According to HSE06+D3, Al2Te5 [Cmc21] (+1% biaxial strain in the (001) plane) has an average volume per atom of 33.5 Å³ per atom.
At the r2SCAN level, SnBi2SrO6 [R3, rhombohedral] shows an average volume per atom of 15.6 Å³ per atom.
At the SG4 level, YLiTe2 [P-3m1, trigonal] shows an average volume per atom of 27.0 Å³ per atom.
At the PET-OMat-S (machine-learned potential) level, GaMg2PN4 [Pmn21, orthorhombic] (-1.6% biaxial strain in the (001) plane) shows an average volume per atom of 11.0 Å³ per atom.
At the LDA level, ordered W0.5Mo0.5 [Fd-3m, cubic] shows an average volume per atom of 15.2 Å³ per atom.
At the r2SCAN level, PdFeMn2 [Pmm2, orthorhombic] (at 4 GPa) (remark: doubtful: the cells may be in different spin or electronic states, so their differences needn't come from the stated change) shows an average volume per atom of 14.1 Å³ per atom.
According to r2SCAN, SnInMg4 [P4/mmm, tetragonal] has an average volume per atom of 25.8 Å³ per atom.
According to PET-OMAD-S+D3(BJ) (machine-learned potential), In2AlP2As [I-4m2] (-1.6% biaxial strain in the (001) plane) has an average volume per atom of 23.5 Å³ per atom.
According to PET-MAD-S 1.6 (machine-learned potential), Cu2GeTe3 [Imm2] has an average volume per atom of 26.9 Å³ per atom.
According to optPBE-vdW, Cu2HgSnTeSe3 [Cm] has an average volume per atom of 27.5 Å³ per atom.
According to MACE-MPA-0 (machine-learned potential), CuEuGe3 [I4mm, tetragonal] has an average volume per atom of 20.1 Å³ per atom.
At the PET-OMAD-S (machine-learned potential) level, CdO [R3m] shows an average volume per atom of 16.2 Å³ per atom. Measurements on CdO (Fm-3m) find a volume of 12.94 Å³/atom (diffraction).
At the vdW-DF3-opt1 level, SnGe [P-3m1] (at 2 GPa) shows an average volume per atom of 27.4 Å³ per atom.
At the LDA level, 1T-NbSe2 [P-3m1] (at 8 GPa) shows an average volume per atom of 18.1 Å³ per atom. Experiment gives NbSe2 (P-6m2) at ambient pressure a volume of 21.56 Å³/atom (diffraction).
At the AM05 level, WTa3 [Immm, orthorhombic] shows an average volume per atom of 17.0 Å³ per atom.
At the HSE06 level, Sc3InS6 [R3] shows an average volume per atom of 21.4 Å³ per atom.
According to PET-OMAD-S (machine-learned potential), InCu4Y [F-43m, cubic] has an average volume per atom of 15.1 Å³ per atom.
At the vdW-DF2 level, GaAl2BN4 [I-42m] (-1% biaxial strain in the (001) plane) shows an average volume per atom of 9.8 Å³ per atom.
At the SevenNet-l3i5 (machine-learned potential) level, Ba4Hf3SnO12 [P4/mmm] shows an average volume per atom of 14.8 Å³ per atom.
At the HSE06 level, In6Sc4MgCa [C2/m, monoclinic] shows an average volume per atom of 23.4 Å³ per atom.
At the MACE-MPA-0 (machine-learned potential) level, DyNaS2 [R-3m, rhombohedral] (+2% biaxial strain in the (11-20) plane) shows an average volume per atom of 23.9 Å³ per atom.
At the r2SCAN+D3(BJ) level, ZrSeS [Cm] shows an average volume per atom of 24.6 Å³ per atom.
According to LDA, Au3PSSe3 [Cm] has an average volume per atom of 21.9 Å³ per atom.
According to HSE06, Au3Nb4 [P6/mmm, hexagonal] has an average volume per atom of 17.7 Å³ per atom.